Calculated properties

Formula & Symmetry & System & lab value & Theory & Remark & Result \\
\hline
Ca2PdPtH8 & C2/m & - & - & PET-MAD-S 1.6 (machine-learned potential) & - & volume 10.8 A^3/atom \\
CsLiZnTe2 & I-4m2 & - & - & LDA & doubtful: it includes the strain energy of another functional's geometry & formation energy from the elements -0.88 eV/atom \\
K3HCl2 & P-3m1 & +0.75% uniaxial strain along [11-20] & - & r²SCAN & - & calculated minimum direct band gap 4.704 eV \\
TiWSe2Te2 & P-6m2 & - & - & PBEsol+DMFT & - & calculated Eg 0.00 eV \\
2H-WSe2 & P63/mmc & - & band gap 1.2 eV (2H, bulk, indirect) & LDA & - & calculated Eg 0.85 eV \\
Ga2Al2N3P & Cmm2 & +1.5% biaxial strain in the (001) plane, other dimensions held & - & HSE & - & calculated Eg 0.91 eV \\
BaBeSnO4 & Cm & - & - & GGA-PBEsol & without LO-TO splitting & ω_max(Γ) 798 cm^-1 \\
isokite (CaMgPO4F) & - & - & - & revM11 & - & calculated Eg 13.54 eV \\
Hf2TiTe3H6 & Cm & - & - & vdW-DF-C09 & - & volume 13.1 A^3/atom \\
HfZr2NbN4 & Pmm2 & - & - & HSE12+SOC & - & average DOS within approximately ±0.2 eV of the Fermi level 0.312 states/eV per atom \\
Al4Sn2TeS & I-4 & - & - & MN15 & - & calculated Eg 2.54 eV \\
Y4BNS2 & P2/m & - & - & GGA-PBEsol & - & bulk modulus B 108 GPa \\
LiHfNO & Pmmn & - & - & MACE-MPA-0+D3(BJ) (machine-learned potential) & - & formation energy from the elements -2.43 eV/atom \\
SnGeSi2O8 & Cmmm & - & - & SCAN & - & formation energy from the elements -2.33 eV/atom \\
HfNi5 & Cmmm & - & - & HSEsol & - & average DOS within approximately ±0.2 eV of the Fermi level 0.391 states/eV per atom \\
MgZrRh & P4/nmm & - & - & AM05 & - & formation energy from the elements -0.51 eV/atom \\
V2Ni & P-3m1 & - & - & PET-OMat-S (machine-learned potential) & - & formation energy from the elements -0.03 eV/atom \\
Ga2GeTe4 & C2/m & - & - & GGA-PBEsol & - & volume 27.5 A^3/atom \\
Ba2MgN6C6O6 & R-3 & - & volume 11.37 Å³/atom (153 K, diffraction) & MACE-MPA-0 (machine-learned potential) & - & volume 11.9 A^3/atom \\
SC16 gallium monoarsenide & - & - & - & PET-OMAD-S (machine-learned potential) & - & E − EZB 118.6 meV atom⁻¹ \\
Cs2SnBrCl3I2 & Fmm2 & +3% biaxial strain in the (100) plane, other dimensions held & - & BEEF-vdW & - & calculated minimum direct band gap 1.273 eV \\
BaBSe3 & P1 & - & - & GGA-PBEsol & - & static relative permittivity 10.9 \\
CaAuH3 & R3m & - & - & r2SCAN+rVV10 & - & directionally averaged hole effective mass (harmonic mean) 0.668 m₀ \\
W2Ti2Si3Ge & Pm & - & - & GGA-PBEsol & - & Debye temperature (elastic) 434.6 K \\
MgAl2Se4 & I-42m & +3% biaxial strain in the (001) plane & - & r²SCAN & - & volume 26.0 A^3/atom \\
WMoPt4 & P4/mmm & - & - & optB88-vdW & - & volume 15.6 A^3/atom \\
Hf2ZnN & P63/mmc & - & - & vdW-DF-cx & - & volume 15.3 A^3/atom \\
Mg4ZnS4Te & Imm2 & - & - & GAM & - & volume 24.6 A^3/atom \\
In3B2P4Sb & R3m & - & - & HSE & - & calculated Eg 0.00 eV \\
B5N3PAs & Imm2 & +3% biaxial strain in the (100) plane & - & mBEEF & - & calculated minimum direct band gap 0.677 eV \\
In2AgZn & Pm & - & - & GGA-PBEsol & - & bulk modulus B 63 GPa \\
BaAu2SnTe4 & I222 & - & - & HSE & - & calculated Eg 0.87 eV \\